Computed values

| Crystal | Space group | System | Functional | Remark | Result | expt. |
|---|---|---|---|---|---|---|
| PtCu2Al | F-43m | - | WC | doubtful: it includes the strain energy of another functional's geometry | formation enthalpy -0.4 eV atom⁻¹ | - |
| Ni3InSn2 | P6/mmm | Ga incorporated on the In sublattice, on 1 of 6 sublattice sites | DFT-HSE06 | - | ΔE_sub 0.0 eV | - |
| Zr3Ir2PdAl3 | P-62m | (10-10) surface, 6.2 Å film | HISS | - | D(E) averaged from about 0.2 eV below to about 0.2 eV above E_F 0.684 states/eV per atom | - |
| Cd5Zn3Se8 | P3m1 | neutral Se-site vacancy (site 4 of 8), 48-atom cell, μ_i = μ_i(pure element) | DFT-HSE06 | - | formation energy 2.9 eV | - |
| Bi6Te3S5 | Cm | - | r2SCAN+D3(BJ) | - | formation enthalpy -0.3 eV atom⁻¹ | - |
| (11-20)-oriented Al4P2AsSb surface | P3m1 | d_slab = 8.0 Å | r2SCAN+rVV10 | - | CBM depth below vacuum 3.9 eV | - |
| Pb2SeTe | I4_1/amd | - | v2-sregTM | - | calculated E_gap 0.6 eV | PbSe0.5Te0.5 (alloy, Fm-3m): band gap 0.3 eV (300 K, optical gap) |
| Cs3IrO4 | I4/mmm | - | DFT-PBEsol | - | maximum atom-resolved spin moment 0.745 Bohr magnetons | - |
| TiW2MoAl12 | Pmm2 | neutral Al vacancy (site 1 of 8), 32-atom cell, from the pure elements | DFT-PBEsol | - | formation energy 0.6 eV | - |
| Te4AsP3S2 | Cm | - | DFT (LDA) | - | formation enthalpy 0.0 eV atom⁻¹ | - |
| (10-11)-oriented AgAsO3 surface | R-3 | d_slab = 12.4 Å | DFT-PBEsol | - | calculated E_gap 0.9 eV | - |
| (11-20)-oriented ScIn3GaN5 surface | R3m | d_slab = 3.4 Å | rMS-RPBEl | - | VBM depth below vacuum 4.6 eV | - |
| NaLuPo2 | R-3m | - | DFT-PBEsol | - | CBM effective mass 0.41 mₑ | - |
| Ta3Nb8 | C2/m | Hf incorporated on the Ta sublattice (site 1 of 2), 11.1% Hf-doped | DFT-r2SCAN | - | unit-cell parameter a 13.59 Å; unit cell dimension b 4.720 Å; c lattice constant 7.165 Å; mean distance between the dopant and its 8 nearest neighbours 2.927 Å; relative change in volume per atom 0.576 % | - |
| HfTa2V3C6 | P4mm | neutral vanadium-site vacancy (site 1 of 3), 48-atom cell, μ_i = μ_i(pure element) | PET-MAD-S 1.6 (machine-learned potential) | - | formation energy 4.2 eV | - |
| La4AuZn2Al | C2/m | - | DFT-HSE06 | doubtful: it includes the strain energy of another functional's geometry | formation enthalpy -0.5 eV atom⁻¹ | - |
| PdPtGe | P6_3mc | - | r2SCAN+D3(BJ) | - | D(E) averaged from about 0.4 eV below to about 0.4 eV above E_F 0.319 states/eV per atom | - |
| V3CoNi2Si3 | P3m1 | neutral Si-on-Ni antisite (next to 1 Si and 7 V), 36-atom cell | DFT-HSE06 | - | D(E) averaged from about 0.4 eV below to about 0.4 eV above E_F 0.424 states/eV per atom | - |
| stannite-type Cu2ZnGeTe4 | - | Ti incorporated on the Zn sublattice, on 1 of 4 sublattice sites | vdW-DF2 | doubtful | total spin moment m_s of the cell 0.496 Bohr magnetons; maximum atom-resolved spin moment 0.389 Bohr magnetons | - |
| Au2SeCl2 | P-1 | - | r2SCAN+D3(BJ) | doubtful: the gap is so narrow that the bands may be inverted | CBM effective mass 0.55 mₑ | - |
| YV4Fe8 | I4/mmm | - | DFT-PBEsol | - | unit-cell parameter a 8.294 Å; c lattice constant 4.649 Å | a = 8.529, c = 4.796 Å (ThMn12 type) |
| Rh3PtTe8 | C2/m | neutral interstitial B, 36-atom cell, μ_i = μ_i(pure element) | r2SCAN+SOC | doubtful: it includes the strain energy of another functional's geometry | formation energy 1.9 eV | - |
| (100)-oriented CaIrPtSi2 surface | P4/nmm | d_slab = 6.1 Å | optB86b-vdW | - | D(E) averaged from about 0.2 eV below to about 0.2 eV above E_F 0.557 states/eV per atom | - |
| wolframite InTaO4 | P2/c | Nb substituting for Ta, 1 in 4 | DFT-PBEsol | - | calculated largest energy gap near the Fermi level 3.482 eV; calculated highest occupied to lowest unoccupied eigenvalue gap 3.482 eV | - |